According to HSE06, baddeleyite-type titanium dioxide (at 16 GPa) has a calculated minimum direct band gap of 4.006 eV. As measured, TiO2 (anatase, I41/amd) at ambient pressure has a smallest direct gap of 3.98 eV (experiment quoted from earlier work).
According to PBE+U, CuEu₂Hg₈ in P4/mmm has a total magnetic moment per atom of 1.32 Bohr magnetons per atom.
According to PBE, Al₃GaInN₅ in R3m (+2% biaxial strain in the (0001) plane) has an electron effective mass m* of 0.19 m0.
According to PBEsol, Fe3Co4Pt in Cmmm (+1.2% uniaxial strain along [001]) has an atomic volume of 11.6 Å^3/atom.
At the PET-OMat-S (machine-learned potential) level, Ge2Bi2Te5 in Cm (remark: without LO-TO splitting) shows a maximum zone-center phonon frequency (no LO-TO splitting) of 167 cm⁻¹.
According to PBE, Al₂CuIr in P4/mmm has an atomic volume of 13.5 Å^3/atom.
According to PBE, CdMg₂O₅Zn₂ in R3m (+1% uniaxial strain along [11-20]) has an atomic volume of 13.2 Å^3/atom.
At the PBE+D3(BJ) level, BaF₆GaLi in P3̄1m (remark: doubtful: it includes the strain energy of another functional's geometry) shows an E_form of -2.88 eV per atom.
At the MACE-MPA-0 (machine-learned potential) level, L12 Fe3Ga in Pm-3m shows an incompressibility of 142 GPa.
At the PBE+D3(BJ) level, HfS₃ (hafnium trisulfide) in P2₁/m (-1% uniaxial strain along [001]) shows a calculated minimum direct band gap of 1.141 eV. In the lab, HfS3 (monoclinic ZrSe3-type, P21/m) shows a smallest direct gap of 2.3 eV (nanostructure, UV-vis-NIR absorption).
At the LDA level, bcc Fe in Im-3m shows a near-Fermi-level density of states (DOS, window half-width ≈ 0.2 eV) of 1.044 states/eV per atom, a mean Fermi velocity ⟨vF⟩ of 4.201 10⁵ m/s, a spin polarization P close to the Fermi level of 29.93 % and a maximum spin magnetic moment on a single atom of 1.917 μB. As measured, it has an ordered moment of 2.2 μB (for Fe, polarized neutron diffraction).
According to PBE, Li3Te4TaO12 in P1 (-2.25% biaxial strain in the (001) plane, other dimensions held) has a calculated Eg of 2.96 eV.
At the PBEsol level, Li₃Sb (lithium antimonide) in P4/mmm shows a density ρ of 3.303 g/cm3, a mean NN distance of 2.930 Å, a lattice parameter a of 4.144 Å, a unit-cell edge length c of 4.175 Å and a mean bond length between the Li site and its 12 nearest neighbours of 2.937 Å. When Li3Sb (phase not stated) is measured, the density is 3.21 g/cm³ (290 K).
According to HSE06, YbH2 in Pnma (+2% uniaxial strain along [100]) (remark: 4f levels left out) has a calculated minimum direct band gap of 5.113 eV.
According to PBEsol, Al₅InSb₆ in P31m (remark: without LO-TO splitting) has a maximum zone-center phonon frequency (no LO-TO splitting) of 313 cm⁻¹.
At the PBE level, AlInPSb in Pmm2 shows a lowest zone-center optical phonon frequency (negative if imaginary) of 65.37 cm⁻¹.